{"formula": "rocksalt ScAs", "sg": "Fm-3m", "xc": "LDA", "average DOS within approximately ±0.2 eV of the Fermi level [states/eV per atom]": 0.136}
{"formula": "NbTa3C4", "sg": "Cmmm", "case": "-2% uniaxial strain along [010]", "xc": "revTPSS", "average DOS within approximately ±0.2 eV of the Fermi level [states/eV per atom]": 0.325}
{"formula": "Al2Hf5C3", "sg": "R-3m", "case": "at 12 GPa", "xc": "r2SCAN", "average DOS within approximately ±0.2 eV of the Fermi level [states/eV per atom]": 0.256}
{"formula": "B2 AlNi", "xc": "PBE+D2", "average DOS within approximately ±0.2 eV of the Fermi level [states/eV per atom]": 0.411, "average band velocity magnitude at E_F [10⁵ m/s]": 7.397}
{"formula": "NbIr3", "sg": "Pm-3m", "xc": "RPBE", "average DOS within approximately ±0.2 eV of the Fermi level [states/eV per atom]": 0.403, "average band velocity magnitude at E_F [10⁵ m/s]": 5.856}
{"formula": "Sn2SbTaO6", "sg": "P4/mmm", "case": "at 8 GPa", "xc": "r2SCAN", "average DOS within approximately ±0.2 eV of the Fermi level [states/eV per atom]": 0.220}
{"formula": "cubic perovskite RuSrO3", "case": "at 12 GPa", "xc": "r2SCAN", "remark": "not the ground state", "average DOS within approximately ±0.2 eV of the Fermi level [states/eV per atom]": 0.222, "near-E_F spin polarization [%]": -62.29, "largest local magnetic moment (spin contribution) [Bohr magnetons]": 1.453, "experimental value": "RuSrO3 (Pnma): ordered moment 1.4 μB (for Ru, at a low temperature, by neutron diffraction, on a powder)"}
{"formula": "cubic Laves phase W2Hf", "xc": "SCAN", "average DOS within approximately ±0.2 eV of the Fermi level [states/eV per atom]": 0.427}
{"formula": "Sn2InCuO6", "sg": "Pmm2", "case": "+2.4% uniaxial strain along [001]", "xc": "PBEsol", "average DOS within approximately ±0.2 eV of the Fermi level [states/eV per atom]": 0.232, "near-E_F spin polarization [%]": -74.53, "largest local magnetic moment (spin contribution) [Bohr magnetons]": 0.184, "strain energy [meV atom⁻¹]": 2.331, "tension-positive uniaxial stress [GPa]": 2.272}
{"formula": "Ni3Mg2P", "sg": "R-3m", "case": "+1.5% uniaxial strain along [0001]", "xc": "PBEsol", "average DOS within approximately ±0.2 eV of the Fermi level [states/eV per atom]": 0.498, "strain energy [meV atom⁻¹]": 2.107, "tension-positive uniaxial stress [GPa]": 3.685}
{"formula": "NiTi3Si4", "sg": "Pm", "xc": "PBE", "average DOS within approximately ±0.2 eV of the Fermi level [states/eV per atom]": 0.513}
{"formula": "Cu2AgPt", "sg": "R-3m", "xc": "r2SCAN", "average DOS within approximately ±0.2 eV of the Fermi level [states/eV per atom]": 0.351}
{"formula": "A15 Cr3Si", "case": "+2% biaxial strain in the (110) plane", "xc": "SCAN", "average DOS within approximately ±0.2 eV of the Fermi level [states/eV per atom]": 0.671}
{"formula": "CaF2-type CoSi2", "case": "-1% biaxial strain in the (001) plane", "xc": "revPBE", "average DOS within approximately ±0.2 eV of the Fermi level [states/eV per atom]": 0.351, "average band velocity magnitude at E_F [10⁵ m/s]": 7.352, "strain energy [meV atom⁻¹]": 1.643, "mean in-plane normal stress in the tension-positive convention [GPa]": -2.031}
{"formula": "AlB2-type ZrB2", "xc": "PBE", "average DOS within approximately ±0.2 eV of the Fermi level [states/eV per atom]": 0.104, "isotropically averaged Drude plasma energy [eV]": 4.461, "unscreened plasma energy in the basal plane [eV]": 4.542, "intraband plasma energy for polarisation parallel to the c axis [eV]": 4.293, "direction-averaged ρλ [10⁻¹⁶ Ω m²]": 22.73, "basal-plane ρλ [10⁻¹⁶ Ω m²]": 21.87}
{"formula": "Pb2Si3C3Sn2", "sg": "R3m", "case": "at 4 GPa", "xc": "r2SCAN", "average DOS within approximately ±0.2 eV of the Fermi level [states/eV per atom]": 0.243}
{"formula": "Hf2TiWSi4", "sg": "Pmmm", "case": "at 12 GPa", "xc": "r2SCAN", "average DOS within approximately ±0.2 eV of the Fermi level [states/eV per atom]": 0.470}
{"formula": "FePtPdNi", "sg": "Cmmm", "xc": "PBEsol", "average DOS within approximately ±0.2 eV of the Fermi level [states/eV per atom]": 1.032, "near-E_F spin polarization [%]": -52.79, "largest local magnetic moment (spin contribution) [Bohr magnetons]": 3.076}
{"formula": "β1-Ni3Si", "case": "+2.4% biaxial strain in the (111) plane", "xc": "PBE", "remark": "doubtful", "average DOS within approximately ±0.2 eV of the Fermi level [states/eV per atom]": 0.477}
{"formula": "InScBaSi2", "sg": "Cmmm", "case": "+2.4% biaxial strain in the (001) plane, other dimensions held", "xc": "PBE", "average DOS within approximately ±0.2 eV of the Fermi level [states/eV per atom]": 0.520, "mean in-plane normal stress in the tension-positive convention [GPa]": 2.234}
{"formula": "FeIrMn6N2", "sg": "Fm-3m", "xc": "PBE+rVV10L", "average DOS within approximately ±0.2 eV of the Fermi level [states/eV per atom]": 1.246, "near-E_F spin polarization [%]": 10.18, "largest local magnetic moment (spin contribution) [Bohr magnetons]": 2.816}
{"formula": "Co3NiSi4", "sg": "R3", "case": "at 3 GPa", "xc": "RPBE", "average DOS within approximately ±0.2 eV of the Fermi level [states/eV per atom]": 0.387}
{"formula": "face-centered cubic Cs", "xc": "PBEsol", "average DOS within approximately ±0.2 eV of the Fermi level [states/eV per atom]": 1.227, "average band velocity magnitude at E_F [10⁵ m/s]": 5.501, "energy relative to bcc [meV atom⁻¹]": -1.06}
{"formula": "Al3In3Lu2", "sg": "Pmm2", "case": "on the lattice of Lu2In3Ga3", "xc": "WC", "remark": "doubtful", "average DOS within approximately ±0.2 eV of the Fermi level [states/eV per atom]": 0.382}